Calculated properties

According to PBE, LiCrVCl6 (Pnn2) has an E<sub>f</sub> of -1.33 eV per atom.

At the LDA level, ScFe<sub>2</sub>Si<sub>2</sub> (#139) (compare: elements) shows a V<sub>0</sub> (LDA) of 13.17 A^3/atom, a LDA formation energy of -0.695 eV per atom and a largest magnetic moment on any atom from DFT-LDA of 0.00 μB. Experimentally, ScFe2Si2 (Pbcm) has a volume of 13.44 Å³/atom (diffraction).